DFT results

PBE run on HfNbN2 [P-6, no. 174] finished: V/N = 12 A^3/atom
PBE run on Hf2CN [P4/mmm, no. 123], +1% (100) biaxial strain finished: V/N = 12 A^3/atom
PET-MAD-S 1.6 (machine-learned potential) run on In2Ga2AlAs5 [Imm2, no. 44], +2.4% (001) biaxial strain finished: V/N = 26 A^3/atom
LDA run on In3GaPAs3 [Pmm2, no. 25] finished: V/N = 25 A^3/atom
MACE-MPA-0 (machine-learned potential) run on body-centered cubic Ru finished: V/N = 14 A^3/atom; vs experiment: Ru (P63/mmc): volume 13.57 Å³/atom (diffraction)
PET-OMat-S (machine-learned potential) run on Mn4N [Pm-3m, no. 221], +2.4% (111) biaxial strain finished: V/N = 11 A^3/atom; vs experiment: unstrained Mn4N (Pm-3m): volume 11.57 Å³/atom (diffraction)
LDA run on Ga2TeSe [P3m1, no. 156], +0.8% (0001) biaxial strain finished: V/N = 26 A^3/atom
PET-OMAD-S (machine-learned potential) run on ZrGe3Si2N8 [C2, no. 5], -3% (001) biaxial strain finished: V/N = 11 A^3/atom
PBEsol run on MgSnCSe [R3m, no. 160] finished: V/N = 22 A^3/atom
rigid-ion Morse (force field) run on Sr3ZrTi2O9 [P4/mmm, no. 123], -1.5% (001) biaxial strain finished: V/N = 13 A^3/atom
PBEsol run on α-LiGaO2 finished: V/N = 9 A^3/atom; vs experiment: LiGaO2 (Pna21): volume 10.75 Å³/atom (diffraction)
r2SCAN run on famatinite Ga3AlAs4, +0.5% (100) biaxial strain finished: V/N = 23 A^3/atom
PET-OMAD-S (machine-learned potential) run on PdAu [R-3m] finished: V/N = 16 A^3/atom
SevenNet-l3i5 (machine-learned potential) run on Ni3Al4 [C2/m], +0.5% uniaxial strain along [010] finished: V/N = 14 A^3/atom
LAK run on Hf2Ti2VN5 [R-3m, no. 166] finished: V/N = 10 A^3/atom
EAM (force field) run on PtAgCu4 [Pm] finished: V/N = 13 A^3/atom
SevenNet-0 (machine-learned potential) run on InGa2As3 [Imm2], +4.5% uniaxial strain along [001] finished: V/N = 26 A^3/atom
PBE+D3 run on SrSnO3 [R-3], -3% uniaxial strain along [0001] finished: V/N = 15 A^3/atom; vs experiment: unstrained SrSnO3 (Pnma): volume 13.13 Å³/atom (diffraction)
EAM (force field) run on Ni3Fe [I4/mmm] finished: V/N = 10 A^3/atom; vs experiment: Ni3Fe (Pm-3m): volume 11.14 Å³/atom (diffraction)
r2SCAN run on Ga6N3P2As [P3m1, no. 156], -1.2% (0001) biaxial strain finished: V/N = 16 A^3/atom
r2SCAN run on cubic BaCl2 finished: V/N = 33 A^3/atom; vs experiment: volume 32.95 Å³/atom (diffraction)
PBEsol run on rhombohedral Al4C3, +3% (0001) biaxial strain finished: V/N = 12 A^3/atom; vs experiment: unstrained Al4C3 (R-3m): volume 11.42 Å³/atom (diffraction)
PBEsol run on AlInO3 [R3c, no. 161], +0.8% (0001) biaxial strain finished: V/N = 10 A^3/atom
PET-OMat-S (machine-learned potential) run on AlGaMgO4 [R3m, no. 160], at a pressure of 9 GPa finished: V/N = 10 A^3/atom
CHGNet 0.3.0+D3(BJ) (machine-learned potential) run on YIn2Al2N5 [Cm], -1% uniaxial strain along [010] finished: V/N = 14 A^3/atom
PET-MAD-S 1.6 (machine-learned potential) run on Mg3HgSTe3 [Pmm2, no. 25], -0.5% uniaxial deformation along [100] finished: V/N = 31 A^3/atom
r2SCAN run on ZrTi4N5 [I4/m, no. 87], -1% (001) biaxial strain finished: V/N = 10 A^3/atom
r2SCAN run on V2SiC [P4/mmm, no. 123] finished: V/N = 12 A^3/atom
LDA run on NiBr2 [R-3m, no. 166] finished: V/N = 22 A^3/atom; vs experiment: volume 24.21 Å³/atom (diffraction)
PBE run on ZnGeO3 [C2/c], +1.2% uniaxial strain along [001] finished: V/N = 13 A^3/atom
r2SCAN run on CoCu7In4 [P-3m1, no. 164] finished: V/N = 15 A^3/atom
PBE run on Tm4LaFe10Si10 [I4/mmm, no. 139] finished: V/N = 15 A^3/atom